Calculated properties

1. InSc2YN4 (P4/mmm, tetragonal): PBE a-axis length 3.316 Å, c 9.290 Å, ρ 5.683 g/cm^3, average nearest-neighbor distance 2.290 Å
2. LuVGe4 (F222): SevenNet-0 (machine-learned potential) min. optical phonon freq. at Γ (imag. as negative) 53.50 cm⁻¹
3. BaSrMn2O5 (Pmc21), spins ferromagnetic: PBE (remark: doubtful: the gap is so narrow that the bands may be crossed or inverted) theoretical electronic band gap 0.0 eV
4. VMgK2F7 (Imma, orthorhombic): PBE+U ΔHf -3.4 eV/atom
5. Pb3HgMgTe5 (R3m), at 6 GPa: PBE volume change -10.69 %
6. TiMoCoAl5 (P4/mmm), +1% uniaxial strain along [100]: r2SCAN density of states within about 0.2 eV of the Fermi energy 0.614 states/eV per atom
7. ordered Ga0.5Al0.5N (Cm, monoclinic), Cm configuration, 50% heteroatomic pairs: PBEsol ΔHf -1.1 eV/atom
8. GeSi2 (P-3m1, trigonal), (0001) plane strained biaxially by -1.2%: HSE06 theoretical electronic band gap 0.9 eV
9. AlCu3Pd3Fe (P-4m2, tetragonal): r2SCAN+rVV10 density of states within about 0.2 eV of the Fermi energy 0.524 states/eV per atom, spin polarization ratio near the Fermi energy -55.51 %, largest atomic spin magnetic moment 3.359 Bohr magnetons
10. Ruddlesden-Popper Sr2TiO4 (I4/mmm), +1.5% biaxial strain in the (100) plane: PBEsol mean atomic volume 14 Å3/atom [experimental value: unstrained Sr2TiO4 (I4/mmm): volume = 13.58 Å³/atom (diffraction)]
11. ordered AlP0.8As0.2 (I-4m2, tetragonal): WC directionally averaged hole effective mass (harmonic mean) 0.336 m_0
12. TaSiCSn (Pmm2, orthorhombic), under 10 GPa: PBE density of states within about 0.2 eV of the Fermi energy 0.486 states/eV per atom
13. NbIr2RuO8 (Cmm2, orthorhombic): vdW-DF-cx magnetic moment 0.0 μB per atom
14. ordered Ge0.125Sn0.875 (P-43m, cubic), ε_[110] = +0.8%, uniaxial: SCAN mean atomic volume 34 Å3/atom
15. TiAgGa2 (Fm-3m): AM05 magnetic moment 0.1 μB per atom
16. InGaSe2 (R3m): LDA K0 30 GPa